- YMoN3 in C2/c, #15: DFT (r2SCAN) volume 15 Å³ per atom
- MoSi2-type Hf2Cu in I4/mmm: DFT (r2SCAN) volume 19 Å³ per atom [experiment: volume = 18.64 Å³/atom (diffraction)]
- Na3Ni2O6 in C2/m, #12: DFT (r2SCAN) volume 10 Å³ per atom
- Ti10O19 in C2/m, #12: DFT (r2SCAN) volume 11 Å³ per atom
- InSbSe3 in Pnma, #62: r²SCAN+rVV10 volume 27 Å³ per atom
- MgB2C2 in P-31m, #162: DFT-PBEsol volume 9 Å³ per atom
- Cu3AsO4 in Cm, no spin: HSE06+D3 volume 12 Å³ per atom
- PbCu16Zn8Ge7S32 in P-4, #81: r²SCANh volume 19 Å³ per atom
- MgBeF4 in I-4, #82: hybrid DFT (HSE06) volume 20 Å³ per atom
- RbNi18Al12Te2 in P4/mmm, #123: DFT (r2SCAN) volume 14 Å³ per atom
- LiVO3 in Pca21: r²SCAN+U volume 12 Å³ per atom
- KBaHO in P4/nmm, #129: DFT (r2SCAN) volume 22 Å³ per atom
- PrSbTe in P4/nmm, #129: DFT (r2SCAN) volume 31 Å³ per atom
- Be2Si2SbAs3 in Pc, #7: DFT (r2SCAN) volume 20 Å³ per atom
- W10Mo5Tc3SnSb in Amm2, #38, non-spin-polarized: r²SCAN+rVV10 volume 16 Å³ per atom
- TiV2Tc3 in Cmmm, #65: DFT (r2SCAN) volume 14 Å³ per atom